Simulation summary

formula, space group, case, functional, average volume per atom [Å³/atom], expt.
cubic Lu2AgTl, Fm-3m, at 6 GPa, optB88-vdW, 22.3, -
rhombohedral GaSc3O6, R3, +1% biaxial strain in the (0001) plane, DFT-PBEsol, 11.2, -
cubic thallium hexafluorosilicate, Fm-3m, -1% biaxial strain in the (111) plane, DFT-PBEsol, 16.4, -
rhombohedral NaLi6Sc, R-3m, -, DFT-PBEsol, 21.9, -
Cs2PbSnCl6, P4/m, -2% uniaxial strain along [110], DFT-PBEsol, 33.2, -
monoclinic lithium zinc nitride, P2_1/c, -, SevenNet-l3i5+D3(BJ) (machine-learned potential), 10.9, LiZnN (F-43m): volume 9.67 Å³/atom (diffraction)
R-niobium(V) oxide, -, +1.5% uniaxial strain along [010], DFT-PBEsol, 14.0, unstrained Nb2O5 (C2/m): volume 14.64 Å³/atom (diffraction)
InGaNAs, R3m, -, PBE+D3(BJ), 19.3, -
trigonal MgCdHgSe3, P3m1, -, DFT-PBEsol, 27.7, -
MnCoNi6, P4/mmm, -, MACE-MPA-0 (machine-learned potential), 11.2, -
TaNb3S8, C2/m, at 5 GPa, DFT-PBEsol, 17.7, -
sulvanite copper niobium selenide, -, -, PET-OMAD-S (machine-learned potential), 21.8, -
FeSi-type cobalt monogermanide, -, -, SevenNet-0 (machine-learned potential), 12.6, -
orthorhombic IrWO5, Amm2, -2% uniaxial strain along [010], DFT (r2SCAN), 12.8, -
Ti2TaNbN4, P2/m, -, vdW-DF-cx, 10.1, -
trigonal Ti3W3Al2C4, P-3m1, -0.75% biaxial strain in the (10-10) plane, PET-MAD-S 1.6 (machine-learned potential), 12.3, -
fluorite-type cobalt disilicide, Fm-3m, -, RPBE, 13.1, volume 12.87 Å³/atom (diffraction)
InP, P4/mmm, -, SCAN, 21.5, InP (F-43m): volume 25.27 Å³/atom (diffraction)
tetragonal AlZrCN, P4/mmm, -1.5% biaxial strain in the (001) plane, DFT-PBE, 11.1, -
trigonal BaAuInAs2, P3m1, +1.5% uniaxial strain along [0001], MACE-MPA-0 (machine-learned potential), 28.8, -
orthorhombic Ga4As3P, Pmm2, -, DFT-PBEsol, 22.0, -
tetragonal In5PAs4, I-4m2, -, r2SCAN+D3(BJ), 27.5, -
orthorhombic MgAl3, Cmmm, +1.5% biaxial strain in the (001) plane, DFT-PBEsol, 17.8, -
monoclinic Cs2AuCuO2, C2/m, -, PBE+U+D4, 28.3, -